crystal  symmetry  system  method  remark  energy of formation [eV per atom]  observed
AuSrS₂  #166  -  DFT (LDA)  doubtful: the cell's symmetry or starting geometry may have kept it from a lower structure  -0.84  -
MgNi2Al  P63/mmc  -  DFT-PBEsol  -  -0.32  -
WIrNi2Ge2  P4mm  -  hybrid DFT (HSE06)  -  -0.03  -
W₃Si₄  #139  -  r2SCAN+SOC  -  -0.25  -
SrSnZnSb2  Cmc21  -  DFT (LDA)  doubtful: it includes the strain energy of another functional's geometry  -0.40  -
In₃KSb₂Te₂  #115  -  SCAN+rVV10  -  -0.39  -
MoIr3Si5  P3m1  -  mBEEF  -  -0.44  -
V2Si  I4/mmm  -  DFT (r2SCAN)  -  -0.46  -
SnInAu₆  #65  -  r2SCAN-L  doubtful: it includes the strain energy of another functional's geometry  -0.06  -
Ge2Bi2Te5  P1  P1 order with 44% unlike pairs  DFT (r2SCAN)  -  -0.11  Ge2Bi2Te5 (P-3m1): formation enthalpy = -210 kJ/mol (powder, 298 K, EMF of concentration cells)
Mg₃AuCa  #107  -  SOGGA  -  -0.27  -
SnAlMo₄  #97  -  MACE-MPA-0 (machine-learned potential)  -  0.26  -
TaSiP  #129  -  GAM  -  -0.58  -
TaTi₅  #189  -  hybrid DFT (HSE06)  doubtful: it includes the strain energy of another functional's geometry  0.06  -
NbLu₃O₇  #62  -  DFT (LDA)  doubtful: it includes the strain energy of another functional's geometry  -3.69  -
Ag₅V₂  #139  -  MACE-MPA-0 (machine-learned potential)  doubtful: it relaxed to a cell whose proportions differ from the given one's by over 8%  0.14  -
Nb₅Hf₂  #139  -  SevenNet-0 (machine-learned potential)  -  0.03  -
GaIn₅As₄Sb₂  #25  -  DFT (r2SCAN)  -  -0.31  -
FeCa₂N₂  #12  -  hybrid DFT (HSE06)  not the ground state; doubtful  -0.68  -
AuMgSb  #186  -  MACE-MPA-0 (machine-learned potential)  -  -0.34  -
CoTi₇  #229  -  PET-OMat-S (machine-learned potential)  -  0.02  -
Ga₂AgS₃I  #8  -  DFT (r2SCAN)  -  -0.68  -
ordered TiTa₁.₅Nb₁.₅  #71  -  RPA@r2SCAN  -  0.05  -
Sn₂ZnLu  #129  -  hybrid DFT (HSE06)  -  -0.41  -
Ni₉Co₂Cr  #123  -  DFT (LDA)  -  0.02  -
Ni4IrCu2  C2/m  -  PET-OMat-S (machine-learned potential)  -  0.03  -
Cd₂Pb₂S₃Te  #99  -  DFT-PBEsol  -  -0.38  -
Sc2GeO4  Fd-3m  -  hybrid DFT (HSE06)  -  -2.82  -
TaNb5C3Te6  Cm  -  rev-vdW-DF2  doubtful: it includes the strain energy of another functional's geometry  -0.51  -
Mo3C2  P4/mbm  -  mBEEF  -  0.33  Mo3C2 (phase not stated): formation enthalpy = -64 kJ/mol
BAl₄P₄As  #160  -  hybrid DFT (HSE06)  -  -0.46  -
RbClF  #139  -  TM  -  -1.93  -